HfSSe (P3m1), yttrium on the hafnium site (Y_Hf), 1/9 substitution by DFT-LDA → theoretical widest gap near the Fermi level 0.601 eV, theoretical gap between filled and empty levels 0.000 eV
Ge4NbTi (F222) by PET-OMat-S (machine-learned potential) → formation energy -0.39 eV/atom
Ru2CoSn (Fm-3m) by DFT (PBEsol) → lattice constant a 6.114 Å
(10-11)-oriented A-type lutetium oxide surface, slab thickness = 8.1 Å by r2SCAN meta-GGA (remark: doubtful: it includes the strain energy of another functional's geometry) → surface energy 1.12 J/m2
In6AlGaN8 (Cm) by DFT (PBE) → formation energy -0.12 eV/atom
ZrTiCoSi2 (I-4m2), (100) surface, 3.8 Å film by DFT (PBEsol) → surface energy 1.87 J/m2
wurtzite ZnS (P63mc), (11-20) surface, 7.7 Å film by HSE06@PBE → theoretical band gap 3.76 eV; vs experimental value: bulk ZnS (2H, P63mc): band gap = 3.91 eV (2 K, gap at Gamma)
BiSbO4 (bismuth antimonate) (Cmmm), neutral bismuth vacancy (V_Bi), 24-site supercell, all Δμ = 0 relative to the elemental phases by DFT (PBEsol) → formation energy 5.39 eV
(11-20)-oriented Pb2STe surface (R-3m), slab thickness = 10.9 Å by DFT-LDA (remark: doubtful: it includes the strain energy of another functional's geometry) → surface energy 0.56 J/m2
C3Hf2Zr (P-3m1), tungsten on the zirconium site (W_Zr), 1/4 substitution by DFT (PBE) → substitution energy 1.62 eV
HfS4Sn (P3m1), arsenic on the sulfur site (As_S) (site 1 of 4), 1/16 substitution by DFT (PBE) (remark: doubtful) → net spin moment of the cell 0.222 μB, largest spin moment on one atom 0.091 μB
GeSiO4 (P21/c), (010) surface, 8.7 Å film by MACE-MPA-0 (machine-learned potential) → surface energy 0.95 J/m2
Li2GeO3 (lithium metagermanate) (Cmc2_1) by DFT (PBEsol) → theoretical band gap 3.67 eV; vs experimental value: optical gap = 6.0 eV
S3SeSn2 (Pmc2_1), ultrathin sheet, 2-layer by HSE06@PBE → theoretical band gap 1.56 eV
Si8TiV2Zr (C222) by PET-OMAD-S (machine-learned potential) → bulk modulus 148 GPa
Rb (Im-3m), neutral Rb vacancy, 32-atom cell by DFT (PBEsol) → density of states within about 0.4 eV of the Fermi level 0.885 states/eV per atom
AgGaO6Sn2 (R3) by DFT (PBEsol) → density of states within about 0.4 eV of the Fermi level 0.071 states/eV per atom
Pb5Se8Sn3 (P2/m), neutral selenium vacancy (V_Se) (site 3 of 5), supercell size: 32 atoms by HSEsol (remark: doubtful) → net spin moment of the cell 0.000 μB
(1 1 0)-oriented Heusler Fe2SnTi surface, slab thickness = 8.4 Å by DFT (PBEsol) (remark: doubtful) → surface energy 2.32 J/m2
Ba2O6TiZr (P4mm) by DFT (PBE) → lattice constant a 5.797 Å, lattice constant c 4.235 Å
BAl3N4 (P-43m), Hg substituting for B, 1 in 4 by BLYP (remark: doubtful: the moment doesn't fit the electron count, so bands are partly filled on this k-mesh) → net spin moment of the cell 0.649 μB, largest spin moment on one atom 0.072 μB
As3Ge (Im-3m) by DFT (PBEsol) → bulk modulus 87 GPa
SnSi3 (Fmm2), (010) surface, 9.6 Å film, hydrogen-capped by DFT (PBE) → electron affinity 3.77 eV
(1 1 0)-oriented CoGePtSi surface (P4mm), slab thickness = 4.6 Å by DFT-LDA → work function 5.25 eV